Computed values

We ran DD-RSH-CAM on the neutral point defect V$_{\mathrm{Mn}}$ in TiMnO$_{4}$ [#14] (36-atom supercell) (remark: doubtful) and found that its calculated maximum gap around the Fermi energy is 0.787 eV.
When Pb substituting for Ba in BaHgSnS4 [Ama2] (1 in 4) is calculated with rev-vdW-DF2, the calculated maximum gap around the Fermi energy is 1.919 eV and the calculated energy gap between occupied and unoccupied states is 1.919 eV. In experiments on undoped BaHgSnS4 (Ama2), the band gap is 2.77 eV (powder).
When the point defect Al$_{\mathrm{Cd}}$ in CsMg$_{2}$Cd$_{2}$As$_{3}$ [#47] (sublattice concentration 1/8) is calculated with DFT-PBEsol, the calculated maximum gap around the Fermi energy is 0.367 eV and the calculated energy gap between occupied and unoccupied states is 0.000 eV.
When the point defect Sb$_{\mathrm{Se}}$ in a sheet of BiSeBr (bismuth selenobromide) (sublattice concentration 1/12) is calculated with hybrid DFT (HSE06) (remark: doubtful: differences from other cells or methods may come from unequal k-meshes, smearings or other settings), the calculated maximum gap around the Fermi energy is 1.585 eV and the calculated energy gap between occupied and unoccupied states is 0.347 eV.
We ran hybrid DFT (HSE06) on CrFeSi [F-43m] and found that its calculated maximum gap around the Fermi energy is 0.768 eV and its calculated energy gap between occupied and unoccupied states is 0.768 eV.
We ran hybrid DFT (HSE06) on K substituting for Rb in RbH2SeI [Pmma] (1 in 8) and found that its calculated maximum gap around the Fermi energy is 4.526 eV and its calculated energy gap between occupied and unoccupied states is 4.526 eV.
We ran DD-RSH-CAM on the neutral point defect As$_{\mathrm{P}}$ (site 4 of 6) in In$_{2}$Ga$_{2}$P$_{3}$As [#156] (48-atom supercell) and found that its calculated maximum gap around the Fermi energy is 0.976 eV and its calculated energy gap between occupied and unoccupied states is 0.976 eV.
We ran DFT (r2SCAN) on the point defect P$_{\mathrm{O}}$ in Li$_{2}$O (lithia) [#62] (sublattice concentration 1/16) and found that its calculated maximum gap around the Fermi energy is 4.090 eV and its calculated energy gap between occupied and unoccupied states is 0.903 eV. In experiments on undoped Li2O (Fm-3m), the band gap is 8.0 eV (single crystal).
When P substituting for S in CsAuS [Cmcm] (1 in 8) is calculated with HSEsol, the calculated maximum gap around the Fermi energy is 1.308 eV, the calculated energy gap between occupied and unoccupied states is 1.308 eV, the net spin magnetic moment per cell is 1 Bohr magnetons and the highest spin moment of any atom is 0.289 Bohr magnetons.
We ran HISS on SrPdTe [#194] and found that its calculated maximum gap around the Fermi energy is 0.802 eV and its calculated energy gap between occupied and unoccupied states is 0.802 eV.
When the point defect Al$_{\mathrm{Ge}}$ (next to 6 Se) in Sn$_{2}$Ge$_{2}$SSe$_{7}$ [#1] (sublattice concentration 1/4) is calculated with HSE06+D3(BJ), the calculated maximum gap around the Fermi energy is 0.490 eV and the calculated energy gap between occupied and unoccupied states is 0.000 eV.
We ran hybrid DFT (HSE06) on the point defect Re$_{\mathrm{Si}}$ in Ba$_{3}$SiO$_{5}$ (tribarium silicate) [#140] (sublattice concentration 1/4) and found that its calculated maximum gap around the Fermi energy is 1.902 eV, its calculated energy gap between occupied and unoccupied states is 1.902 eV, its net spin magnetic moment per cell is 1 Bohr magnetons and its highest spin moment of any atom is 0.733 Bohr magnetons.
We ran DD-RSH-CAM on the point defect In$_{\mathrm{Tl}}$ in Na$_{2}$AgTlF$_{6}$ [#146] (sublattice concentration 1/4) and found that its calculated maximum gap around the Fermi energy is 6.007 eV and its calculated energy gap between occupied and unoccupied states is 6.007 eV.
We ran HSE06+D3(BJ) on 1T-titanium(IV) sulfide and found that its calculated maximum gap around the Fermi energy is 0.413 eV and its calculated energy gap between occupied and unoccupied states is 0.413 eV. When it is measured, the band gap is 0.2 eV (approximate, degenerate semiconductor).
We ran DFT (LDA) on MgB$_{4}$ (magnesium tetraboride) [#62] and found that its calculated maximum gap around the Fermi energy is 0.361 eV and its calculated energy gap between occupied and unoccupied states is 0.361 eV.
We ran hybrid DFT (HSE06) on the point defect Cs$_{\mathrm{Rb}}$ in Rb$_{2}$LiAlH$_{6}$ [#225] (sublattice concentration 1/8) and found that its calculated maximum gap around the Fermi energy is 3.279 eV and its calculated energy gap between occupied and unoccupied states is 3.279 eV.
When Ge3Si11 [Cm] is calculated with evGW0@PBEsol, the calculated maximum gap around the Fermi energy is 0.882 eV and the calculated energy gap between occupied and unoccupied states is 0.882 eV.
When the neutral point defect F$_{\mathrm{i}}$ in ordered Y$_{2}$Se$_{2.5}$Te$_{0.5}$ [#12] (30-atom supercell) is calculated with hybrid DFT (HSE06) (remark: doubtful: a missing or small moment may come from starting with too little spin, or none), the calculated maximum gap around the Fermi energy is 1.268 eV and the calculated energy gap between occupied and unoccupied states is 0.000 eV.
When Mg$_{2}$CdZnO$_{4}$ [#123] is calculated with B1WC, the calculated maximum gap around the Fermi energy is 1.946 eV and the calculated energy gap between occupied and unoccupied states is 1.946 eV.
When the point defect Te$_{\mathrm{As}}$ (site 2 of 2) in Ga$_{3}$As$_{2}$Sb [#157] (sublattice concentration 1/12) is calculated with hybrid DFT (HSE06), the calculated maximum gap around the Fermi energy is 0.319 eV and the calculated energy gap between occupied and unoccupied states is 0.000 eV.
When the point defect Nb$_{\mathrm{Ta}}$ in 1:2 ordered perovskite barium magnesium tantalate (sublattice concentration 1/6) is calculated with hybrid DFT (HSE06), the calculated maximum gap around the Fermi energy is 4.713 eV and the calculated energy gap between occupied and unoccupied states is 4.713 eV.
We ran TASK on Cd7ZnS5Se3 [P3m1] and found that its calculated maximum gap around the Fermi energy is 2.161 eV and its calculated energy gap between occupied and unoccupied states is 2.161 eV.
When Cl substituting for S (site 5 of 8) in CdHg2Zn5S8 [P3m1] (1 in 24) is calculated with hybrid DFT (HSE06), the calculated maximum gap around the Fermi energy is 1.091 eV and the calculated energy gap between occupied and unoccupied states is 0.000 eV.
When Mg$_{2}$SnSiP$_{4}$ [#82] is calculated with MGGAC, the calculated maximum gap around the Fermi energy is 2.322 eV and the calculated energy gap between occupied and unoccupied states is 2.322 eV.
When KGaCr$_{2}$O$_{8}$ [#12] is calculated with r2SCAN+rVV10, the calculated maximum gap around the Fermi energy is 2.629 eV and the calculated energy gap between occupied and unoccupied states is 2.629 eV.
We ran DFT-PBEsol on the point defect Sr$_{\mathrm{Lu}}$ in zircon-type lutetium orthovanadate (sublattice concentration 1/6) (remark: doubtful: the moment doesn't fit the electron count, so bands are partly filled on this k-mesh) and found that its calculated maximum gap around the Fermi energy is 2.932 eV and its calculated energy gap between occupied and unoccupied states is 0.000 eV. When undoped LuVO4 (I41/amd) is measured, the band gap is 3.8 eV (single crystal).
When the point defect Te$_{\mathrm{Po}}$ in Cs$_{2}$PoAt$_{6}$ [#225] (sublattice concentration 1/4) is calculated with SCAN+rVV10, the calculated maximum gap around the Fermi energy is 0.953 eV and the calculated energy gap between occupied and unoccupied states is 0.953 eV.
We ran HSE06+D3(BJ) on P substituting for Se in ZrGeSeTe3 [Cmc21] (1 in 6) and found that its calculated maximum gap around the Fermi energy is 0.805 eV and its calculated energy gap between occupied and unoccupied states is 0.000 eV.
When the neutral point defect Ga$_{\mathrm{P}}$ (next to 2 Al and 2 Ga) in Ga$_{5}$Al$_{3}$P$_{2}$As$_{6}$ [#6] (32-atom supercell) is calculated with DFT (r2SCAN), the calculated maximum gap around the Fermi energy is 0.545 eV and the calculated energy gap between occupied and unoccupied states is 0.000 eV.
We ran GW (G0W0@PBEsol) on the point defect In$_{\mathrm{Ga}}$ (site 2 of 2) in ordered Ga$_{0.6}$Al$_{0.4}$As [#8] (sublattice concentration 1/9) and found that its calculated maximum gap around the Fermi energy is 1.675 eV and its calculated energy gap between occupied and unoccupied states is 1.675 eV. In the lab, Ga0.6Al0.4As (alloy, F-43m) shows a band gap of 1.92 eV (film, 296 K, band-edge photoluminescence peak energy, composition by AES).
We ran HSE06+D3(BJ) on the point defect Zr$_{\mathrm{Sn}}$ (site 1 of 2) in SnS$_{2}$ (tin(IV) sulfide) [#166] (sublattice concentration 1/12) and found that its calculated maximum gap around the Fermi energy is 1.457 eV and its calculated energy gap between occupied and unoccupied states is 1.457 eV. Measurements on undoped SnS2 (hexagonal, P-3m1) find a band gap of 2.22 eV (300 K).
We ran DFT (r2SCAN) on Lu$_{2}$TiO$_{5}$ [#11] and found that its calculated maximum gap around the Fermi energy is 3.337 eV and its calculated energy gap between occupied and unoccupied states is 3.337 eV.